Compound, Space group, System, expt., Functional, Cell volume per atom [Å^3/atom]
Mo1 O5 V1, I4mm, -, Mo1 O5 V1 (P4/n): volume 13.30 Å³/atom (diffraction), CHGNet 0.3.0 (machine-learned potential), 17.3
La1 Y1, P-6m2, pressure: 2 GPa, -, r2SCAN, 33.5
Fe1 Ni3 Pd3 Pt1, P-4m2, -, -, EAM (force field), 13.0
Ga1 N1, P6_3/mmc, -, Ga1 N1 (P63mc): volume 11.52 Å³/atom (diffraction), LDA, 9.4
Na1 O3 Ta1, R3c, -, Na1 O3 Ta1 (Pnma): volume 12.54 Å³/atom (diffraction), PBEsol, 11.9
orthorhombic tridymite (SiO2), C222_1, uniaxially strained by +1% along [100], unstrained SiO2 (C2221): volume 15.08 Å³/atom (diffraction), BKS (force field), 15.0
Ag1 Au1 Br2 O8, R3m, -, -, PBE+D3(BJ), 26.1
CuNi3, Pm-3m, at 8 GPa, -, MACE-MPA-0 (machine-learned potential), 10.7
cubic BaSnO3, Pm-3m, -, volume 13.87 Å³/atom (diffraction), PBEsol, 14.0
tetragonal PbTiO3, -, -, "volume 12.67 Å³/atom (158 K, diffraction)", PBE, 14.1
K2 Te3, Pnma, biaxially strained by +1.5% in the (001) plane, unstrained K2 Te3 (Pnma): volume 38.32 Å³/atom (diffraction), PBEsol, 36.7
Tl2ClI, Amm2, -4.5% uniaxial strain along [100], -, LDA, 31.2
Mg17 Ni1 Zn11, Cm, -, -, PBE, 18.4
Br1 Ga1 S1, Pmmn, -, -, SevenNet-0+D3(BJ) (machine-learned potential), 23.5
FeSi-type RuGe, -, -, -, PBE, 14.6
ZrTaN2, P-6m2, -, -, LDA, 10.9